Computed values

Compound & Symmetry & System & Functional & Remark & Result & experimental value \\
\hline
hexagonal BaGa$_2$ & P6/mmm & in the CaGa$_2$ lattice & DFT (PBE) & - & electronic density of states at the Fermi level N(E$_F$) 1.344 states/eV per atom; mean magnitude of the group velocity on the Fermi surface 2.694 10⁵ m/s & - \\
trigonal S$_5$Se$_3$Zn$_8$ & P3m1 & - & PBE+D3(BJ) & - & harmonic average of the effective mass of holes over crystal directions 0.369 m0 & - \\
trigonal PtS$_2$ & P$\bar{3}$m1 & under uniaxial strain of +0.8% in the [1$\bar{1}$00] direction & DFT (LDA) & - & minimum optical phonon frequency ω$_{min}$ at the Γ point (imaginary modes negative) 294.8 cm^-1 & - \\
tetragonal GaInN$_2$ & P$\bar{4}$m2 & under uniaxial strain of -1% in the [100] direction & PBE+D3(BJ) & - & E(ε) − E(0) 0.855 meV atom⁻¹; uniaxial stress σ (positive in tension) -2.011 GPa & - \\
hexagonal PbS$_2$Zn & P$\bar{6}$m2 & P = 1 GPa & PBE0@PBE & - & calculated smallest direct gap 2.392 eV & - \\
orthorhombic B$_3$CoHf$_3$Ru$_2$ & Amm2 & +2% isotropic strain within the (100) plane & DFT (PBEsol) & - & average in-plane normal stress (+ tensile, − compressive) 8.850 GPa & - \\
monoclinic NiPdSi$_2$Ti$_2$ & P2$_1$/m & - & PET-OMat-S (machine-learned potential) & - & mean atomic volume 14.1 A^3/atom & - \\
trigonal S$_4$TiZr & P3m1 & - & rev-vdW-DF2 & - & mean atomic volume 21.0 A^3/atom & - \\
monoclinic Ge$_3$SeTe$_2$ & C2/m & - & DFT (PBEsol) & - & calculated smallest direct gap 0.148 eV & - \\
Ba2AgSb & Fm-3m & +2.25% shear strain between [110] and [001] & DFT (PBE) & - & minimum optical phonon frequency ω$_{min}$ at the Γ point (imaginary modes negative) 52.06 cm^-1 & - \\
Br$_2$CoCrS$_2$ & - & two-dimensional structure, strained +0.8% along both in-plane axes & DFT (PBEsol) & doubtful & workfunction 5.60 eV & - \\
orthorhombic Lu$_2$Ru$_3$Si$_5$ & Ibam & in the Lu$_2$Co$_3$Si$_5$ lattice & DFT (r2SCAN) & - & electronic DOS in a window of about ±0.4 eV centered on the Fermi energy 0.279 states/eV per atom & - \\
orthorhombic B$_4$OsRu & Pmm2 & +2% biaxial strain in (001), no Poisson relaxation & rev-vdW-DF2 & - & electronic DOS in a window of about ±0.2 eV centered on the Fermi energy 0.218 states/eV per atom & - \\
B2 TiRu & Pm-3m & +1.2% uniaxial strain along [110] & PW91 & - & minimum optical phonon frequency ω$_{min}$ at the Γ point (imaginary modes negative) 209.4 cm^-1 & - \\
tetragonal Co$_3$Fe$_2$Ni$_3$ & P4mm & - & DFT (PBE) & - & electronic DOS in a window of about ±0.2 eV centered on the Fermi energy 0.790 states/eV per atom; spin polarization near E$_F$ -60.13 %; largest local spin magnetic moment μ$_{spin}$ 2.742 μ_B & - \\
α-NiS & P6$_3$/mmc & +2.4% biaxial strain in (0001), no Poisson relaxation & PET-OMat-S (machine-learned potential) & - & minimum optical phonon frequency ω$_{min}$ at the Γ point (imaginary modes negative) 77.92 cm^-1 & - \\
Pb4Ge3Sn & P3m1 & - & DFT (r2SCAN) & doubtful: it includes the strain energy of another functional's geometry & enthalpy of formation 0.24 eV/atom & - \\
tetragonal PtSeTeZn & P4/mmm & under uniaxial strain of -1.2% in the [110] direction & DFT (r2SCAN) & - & calculated band gap 0.00 eV & - \\
monoclinic Al$_4$S$_2$SeTe & Pm & - & DFT (LDA) & - & minimum optical phonon frequency ω$_{min}$ at the Γ point (imaginary modes negative) 55.02 cm^-1 & - \\
monoclinic Ni$_3$PdRu$_4$Si$_4$ & Pm & under uniaxial strain of -0.5% in the [010] direction & DFT (r2SCAN) & - & electronic DOS in a window of about ±0.4 eV centered on the Fermi energy 0.671 states/eV per atom; E(ε) − E(0) 0.275 meV atom⁻¹; uniaxial stress σ (positive in tension) -1.313 GPa & - \\
tetragonal GePb$_3$ & P$\bar{4}$m2 & - & AM05 & - & mean atomic volume 36.5 A^3/atom & - \\
NaBiSSe & I41md & -0.5% biaxial strain in the (110) plane & DFT (PBE) & - & harmonic average of the effective mass of holes over crystal directions 0.144 m0; E(ε) − E(0) 0.324 meV atom⁻¹; average in-plane normal stress (+ tensile, − compressive) -0.326 GPa & - \\
monoclinic Se$_{10}$Sn$_3$Zr$_2$ & C2/m & +3% isotropic strain within the (100) plane & r2SCAN+rVV10 & - & E(ε) − E(0) 12.53 meV atom⁻¹; average in-plane normal stress (+ tensile, − compressive) 2.421 GPa & - \\
monoclinic GeO$_6$Si$_2$ & C2 & +3% biaxial strain in (001), no Poisson relaxation & DFT (PBEsol) & - & mean nearest-neighbour (NN) spacing 1.651 Å; smallest first-neighbour distance of oxygen 1.634 Å & - \\
cubic CsF$_3$Pb & Pm$\bar{3}$m & +2% isotropic strain within the (001) plane & DFT (r2SCAN) & - & mean atomic volume 22.9 A^3/atom & unstrained CsF3Pb (Pm-3m): volume = 21.77 Å³/atom (diffraction) \\
trigonal HgS$_3$SeZn$_3$ & P3m1 & - & DFT (PBEsol) & - & Θ$_D$ (elastic) 260.4 K & - \\
hexagonal As$_2$CCa$_3$Ti & P$\bar{6}$m2 & P = 2 GPa & DFT (PBE) & not the ground state & total magnetic moment per atom 0.17 μ_B/atom & - \\
HfTiFe2H2 & Amm2 & -0.8% biaxial strain in the (001) plane & DFT (PBE) & - & first-shell Hf bond distance (max.) 2.365 Å; out-of-plane strain ε$_⊥$ for the (001) orientation 0.788 % & - \\
triclinic MgS$_3$Ti & P1 & shear strain of +0.75% between the [100] and [010] directions & hybrid DFT (HSE06) & doubtful: the differences between the cells may be largely numerical noise or rounding & calculated smallest direct gap 0.950 eV & - \\
Fe2CoNi5 & Pmmm & -1.6% biaxial strain in the (100) plane & MEAM (force field) & - & mean atomic volume 11.1 A^3/atom & - \\
MoS$_2$Se$_2$Sn & - & two-dimensional structure & DFT (r2SCAN) & doubtful & electronic DOS in a window of about ±0.2 eV centered on the Fermi energy 0.331 states/eV per atom & - \\
rhombohedral Ag$_3$IS & R3 & - & vdW-DF-cx & - & calculated band gap 0.65 eV & Ag3IS (β, Pm-3m): optical gap = 1.11 eV (298 K, annealed, photoacoustic spectroscopy) \\